Calculated properties

- hexagonal RbAlPH (P6_3mc), -3% biaxial strain in the (0001) plane: HSE06 hybrid DFT lattice strain perpendicular to the (0001) planes 2.064 %
- monoclinic ordered Sb2Te0.5Se2.5 (Cm): r2SCAN+D3(BJ) ρ_calc 5.962 g/cm3, nearest-neighbor distance averaged over all atoms 2.830 angstrom, cell parameter a 19.78 angstrom, b-axis lattice constant 4.068 angstrom, c lattice constant 7.041 angstrom, β angle of the conventional unit cell 96.96 °
- orthorhombic strontium dioxide (SrO2) (Cmcm), +1% biaxial strain in the (001) plane: GGA-PBEsol E_strain 1.382 meV atom⁻¹, average in-plane stress (tensile positive) 1.260 GPa
- trigonal intermetallic Mg2Y2LuIn (P-3m1): rev-vdW-DF2 cell volume per atom 26.1 Å³/atom
- rhombohedral BaTiO3 (R3m): r2SCAN meta-GGA lowest ω_opt(Γ) (< 0 if imaginary) 171.1 1/cm, lattice thermal conductivity at 300 K, averaged over x, y and z 7.127 W m-1 K-1, phonon thermal conductivity κph in the plane normal to c at 300 K 7.257 W m-1 K-1, lattice thermal conductivity κL along c at 300 K 6.865 W m-1 K-1, isotropic average of the lattice thermal conductivity tensor at 300 K in the absence of isotopic disorder 7.156 W m-1 K-1 [lab value: BaTiO3 (P4mm): thermal conductivity = 6.2 W/(m K) (300 K), thermal conductivity = 4.2 W/(m K) (single crystal, in the basal plane, 295 K, scanning thermal microscopy), thermal conductivity = 4 W/(m K) (along c, 300 K, steady state)]
- Cd3In2GaSb3S3 (Cm): HSE06 hybrid DFT calculated lowest direct bandgap 0.453 eV
- D022 NbAl3 (I4/mmm), -1% uniaxial strain along [100]: PET-OMat-S (machine-learned potential) cell volume per atom 16.0 Å³/atom
- tetragonal intermetallic YCuAl5 (P4/mmm): GGA-PBEsol lowest ω_opt(Γ) (< 0 if imaginary) 138.7 1/cm